DFT results

formula, space group, expt., method, remark, result
niobia, #12, "Nb2O5 (P2/m): Poisson's ratio 0.32 (polycrystal, 295 K, sonic resonance)", AM05, -, Poisson's ratio (Hill) 0.332; longitudinal wave speed cL in a polycrystal 5.374 km s⁻¹; transverse acoustic velocity vT in polycrystalline form 2.697 km s⁻¹; θD from elastic constants 347.4 K
Ni10Au2InCo3, #47, -, DFT (PBEsol), -, Poisson's ratio (Hill) 0.321; longitudinal wave speed cL in a polycrystal 5.298 km s⁻¹; transverse acoustic velocity vT in polycrystalline form 2.721 km s⁻¹; θD from elastic constants 397.9 K
CoNi3, #44, -, DFT (PBEsol), -, Poisson's ratio (Hill) 0.315; longitudinal wave speed cL in a polycrystal 6.238 km s⁻¹; transverse acoustic velocity vT in polycrystalline form 3.243 km s⁻¹; θD from elastic constants 494.8 K
Na10CuAgAs4, #10, -, DFT (PBEsol), -, Poisson's ratio (Hill) 0.329; longitudinal wave speed cL in a polycrystal 3.623 km s⁻¹; transverse acoustic velocity vT in polycrystalline form 1.828 km s⁻¹; θD from elastic constants 214.8 K
Mn2Ga2AlIn, #38, -, DFT (PBEsol), -, Poisson's ratio (Hill) 0.233; longitudinal wave speed cL in a polycrystal 5.410 km s⁻¹; transverse acoustic velocity vT in polycrystalline form 3.193 km s⁻¹; θD from elastic constants 413.3 K
FeSi, Pm-3m, FeSi (P213): Debye temperature 520 K, DFT (r2SCAN), -, Poisson's ratio (Hill) 0.291; longitudinal wave speed cL in a polycrystal 8.030 km s⁻¹; transverse acoustic velocity vT in polycrystalline form 4.362 km s⁻¹; θD from elastic constants 668.9 K
V3Mn2ReCo3Pt3, P-1, -, DFT (r2SCAN), doubtful, Poisson's ratio (Hill) 0.255; longitudinal wave speed cL in a polycrystal 5.097 km s⁻¹; transverse acoustic velocity vT in polycrystalline form 2.925 km s⁻¹; θD from elastic constants 407.0 K
MnCoPd2Ni8, #107, -, DFT (r2SCAN), -, Poisson's ratio (Hill) 0.306; longitudinal wave speed cL in a polycrystal 5.747 km s⁻¹; transverse acoustic velocity vT in polycrystalline form 3.038 km s⁻¹; θD from elastic constants 446.3 K
PuGa2, #227, -, PET-OMat-S (machine-learned potential), -, Poisson's ratio (Hill) 0.272; longitudinal wave speed cL in a polycrystal 3.143 km s⁻¹; transverse acoustic velocity vT in polycrystalline form 1.759 km s⁻¹; θD from elastic constants 216.8 K
Ni3Fe2Cu3, Cmmm, -, DFT (PBEsol), -, Poisson's ratio (Hill) 0.337; longitudinal wave speed cL in a polycrystal 5.662 km s⁻¹; transverse acoustic velocity vT in polycrystalline form 2.807 km s⁻¹; θD from elastic constants 421.4 K
Ni2SnS4, Fd-3m, -, PET-OMat-S (machine-learned potential), -, Poisson's ratio (Hill) 0.428
Cd2SeS, Cmmm, -, DFT (PBEsol), doubtful, Poisson's ratio (Hill) 0.423